Calculated properties

crystal, space group, method, cell volume per atom [Å^3/atom], measured
antifluorite Mg2C, -, r2SCAN, 13, -
Ag2HgSnTe4, I-4, r2SCAN+rVV10, 33, -
FeB-type MnB, -, r2SCAN, 8, volume 8.58 Å³/atom (diffraction)
Y2PPo, R-3m, r2SCAN, 27, -
Ti6SiN4, Cmcm, r2SCAN, 11, -
Li3MnO3, P42/mnm, r2SCAN, 10, -
CaMgF4, Cmc2_1, r2SCAN+rVV10, 12, -
TmCuAl, P-62m, r2SCAN, 18, -